BiLiSr (P6<sub>3</sub>/mmc, hexagonal) by DFT-HSE06 => calculated band gap 1.16 eV
Na2HgO2 (I4/mmm) by DFT-PBE => calculated band gap 1.79 eV
LiLuO<sub>2</sub> (Pbca, orthorhombic) by DFT-HSE06 => calculated band gap 6.26 eV
V<sub>6</sub>O<sub>13</sub> (hexavanadium tridecaoxide) (Cm, monoclinic) by DFT-HSE06 => calculated band gap 0.00 eV; vs lab value: V6O13 (phase not stated): band gap = 0.12 eV (100 K, insulating phase, approximate, angle-integrated photoemission gap, soft X-ray photoemission)
AgBiCl<sub>2</sub>Se (Cmcm, orthorhombic) by DFT-HSE06 => calculated band gap 1.96 eV
Cu<sub>3</sub>NaS<sub>4</sub>Zr (P-43m, cubic) by DFT-HSE06 => calculated band gap 2.91 eV
As<sub>2</sub>BaCr<sub>2</sub> (I4/mmm, tetragonal) by DFT-PBE => calculated band gap 0.00 eV; vs lab value: band gap = 0 eV (a metal, no gap)
RbLiMg2F6 (P-31m) by DFT-r2SCAN => calculated band gap 7.50 eV
V<sub>2</sub>P (divanadium phosphide) (Pmmn, orthorhombic) by DFT-PBEsol => calculated band gap 0.00 eV
tetragonal tin(II) oxide by DFT-HSE06 => calculated band gap 0.27 eV; vs lab value: band gap = 0.7 eV (indirect, optical absorption)
FeH<sub>4</sub>NSe<sub>2</sub> (C2/m, monoclinic) by r2SCAN+rVV10 => calculated band gap 1.12 eV
alamosite-type lead metagermanate by DFT-r2SCAN => calculated band gap 3.24 eV; vs lab value: PbGeO3 (phase not stated): optical gap = 3.94 eV (powder, nanostructure, flower-like microstructures of nanorods 100-300 nm wide, optical absorption edge)